Calculated properties

Calculations on the (11-20) surface of ilmenite-type ZnGeO3 [R-3] (5.0 Å film) with DFT-PBE yield a mean nearest-neighbour distance of 1.880 Å, a slab thickness between the outermost nuclei of 4.287 Å and a shortest interatomic distance of 1.815 Å.
With PBE+D3(BJ), we obtain for the MgCdSe$_{2}$ (11$\bar{2}$0) surface [R3m] (8.6 Å film) (remark: doubtful: it includes the strain energy of another functional's geometry) a surface formation energy of 0.6 J/m2.
With DFT-PBEsol, we obtain for the Sc$_{3}$InN$_{4}$ (110) surface [P4/mmm] (11.3 Å film) an E$_{vac}$ − E$_{VBM}$ of 4.0 eV.
Calculations on rhombohedral MgGeTi2O6 [R3] with SCAN yield a hole eff. mass (directional harmonic avg.) of 3.981 mₑ.
With DFT-PBEsol, we obtain for the CdPbSTe (11$\bar{2}$0) surface [R3m] (6.3 Å film) an EA of 3.3 eV.
With RPBE, we obtain for Al4PSbAs2 [Pm] a m$_{e}$* of 0.19 mₑ.
Calculations on NaLiCO3 [C2/m] with DFT-PBEsol yield a highest phonon frequency at q = 0 for the cell used in the calculation of 1457 cm-1.
With DFT-PBE, we obtain for the CdScInO$_{4}$ (11$\bar{2}$0) surface [R3m] (8.7 Å film) a surface formation energy of 0.9 J/m2.
Calculations on L12 Ni$_{3}$Fe with PW91 yield a net magnetization of 1.2 μB per atom. Experimentally, it has a saturation moment per atom of 1.183 μB (magnetic induction).
With DFT-PBE, we obtain for a thin film exposing the (010) face of Ga$_{2}$Se$_{3}$ (gallium sesquiselenide) (about 12 Å thick) an EA of 4.2 eV.
With r2SCAN+D3(BJ)-ATM, we obtain for a free-standing 2D crystal of NbMoReS$_{6}$ [Cm] (1 layer) an EA of 4.6 eV.
With DFT-PBE, we obtain for H$_{12}$CrN$_{4}$Cl$_{2}$I [C2/m] a largest on-site spin moment of 2.784 μB.